First-principles data

PBE0 run on Ba2V4Te3O18 (C2/c) finished: theoretical band-gap energy = 5.06 eV
QSGW with the vertex run on orthorhombic perovskite LaInO3, based on the r2SCAN crystal structure finished: theoretical band-gap energy = 5.61 eV
HISS run on wurtzite ZnS (P63mc), based on the r2SCAN crystal structure finished: theoretical band-gap energy = 3.99 eV [observed: band gap 3.91 eV (2H, 2 K, gap at Gamma)]
OFR2 run on 1T-ZrS2 (P-3m1) finished: theoretical band-gap energy = 1.09 eV [observed: band gap 1.68 eV (1T octahedral layered)]
LAK run on antifluorite Li2Te finished: theoretical band-gap energy = 3.21 eV
DFT-HSE06 run on Pb2Nb2O3(SeO3)4 (C2/c) finished: theoretical band-gap energy = 4.01 eV [observed: Pb2Nb2O3(SeO3)4 (monoclinic): band gap 3.15 eV]
evGW0 run on alpha-Cs3Sb2Cl9 (P321), r2SCAN+rVV10 optimized structure finished: theoretical band-gap energy = 4.08 eV [observed: optical gap 2.86 eV (single crystal, 295 K, UV-vis absorption edge)]
HISS run on TlInP2Se6 (P-1), r2SCAN+rVV10 optimized structure finished: theoretical band-gap energy = 2.44 eV
PBE+D3 run on KH (Fm-3m) finished: theoretical band-gap energy = 3.44 eV
PBE0 run on Cs2AgBiBr6 (Fm-3m), on the r2SCAN+rVV10 structure finished: theoretical band-gap energy = 2.68 eV [observed: band gap 2.19 eV (elpasolite (double perovskite), powder, indirect)]
G₀W₀@PBE run on BaSn2S5 (Pccn), r2SCAN+rVV10 optimized structure finished: theoretical band-gap energy = 2.52 eV [observed: BaSn2S5 (orthorhombic): band gap 2.35 eV (single crystal, approximate value)]
r²SCAN+D3 run on K4Ge(P2S6)2 (C2/c) finished: theoretical band-gap energy = 2.47 eV [observed: K4Ge(P2S6)2 (monoclinic): band gap 3.0 eV (single crystal)]